Lattice constant c: calculated and measured

SbTe (P-3m1)
- experiment: 23.9 Å (BiSe type)
- calculated, GGA-PBEsol: 23.32 Å
- calculated, r2SCAN+rVV10: 24.24 Å
- calculated, r2SCAN+D3(BJ): 24.11 Å
- calculated, PBE+D3(BJ): 23.34 Å
- calculated, rVV10: 24.17 Å

epsilon-Fe3N
- experiment: 4.36 Å (ε)
- calculated, GGA-PBE: 4.314 Å
- calculated, r²SCAN: 4.292 Å
- calculated, GGA-PBEsol: 4.263 Å

Rb2GeF6 (P63mc)
- experiment: 9.63 Å (hexagonal, Rb2MnF6 type)
- calculated, r²SCAN: 9.629 Å
- calculated, HSE: 9.824 Å

Co3Si (P63/mmc)
- experiment: 4.07 Å (powder)
- calculated, r²SCAN: 3.909 Å
- calculated, GGA-PBEsol: 3.903 Å

Mg2CeSi2 (P4/mmm)
- experiment: 5.765 Å (diffraction)
- calculated, GGA-PBEsol: 5.786 Å

K4CdP2 (R-3m)
- experiment: 26.984 Å (single crystal, single-crystal X-ray diffraction)
- calculated, r²SCAN: 27.1 Å
- calculated, GGA-PBEsol: 26.87 Å
- calculated, LDA: 26.48 Å
- calculated, GGA-PBE: 27.31 Å

Ti2Cu3 (I4/mmm)
- experiment: 13.95 Å
- experiment: 13.962 Å (diffraction)
- calculated, GGA-PBEsol: 14.03 Å
- calculated, r²SCAN: 14.21 Å

layered perovskite NaLaTiO4
- experiment: 12.95 Å (tetragonal, X-ray diffraction)
- calculated, r²SCAN: 13.12 Å
- calculated, HSE: 13.1 Å

beta-YAl3
- experiment: 21.137 Å (BaPb3 type, X-ray powder diffraction)
- calculated, r²SCAN: 20.95 Å

Zr5Ga4 (P63/mcm)
- experiment: 5.757 Å (Ti5Ga4 type)
- calculated, r²SCAN: 5.739 Å

CaC2 (I4/mmm)
- experiment: 6.38 Å (C11)
- calculated, LDA: 6.277 Å
- calculated, HSE: 6.38 Å
- calculated, r²SCAN: 6.393 Å
- calculated, r2SCAN0: 6.388 Å
- calculated, GGA-PBE: 6.387 Å

LiNbO3-type LiOsO3 (R3c)
- experiment: 13.239 Å (10 K, neutron powder diffraction)
- calculated, GGA-PBEsol: 13.25 Å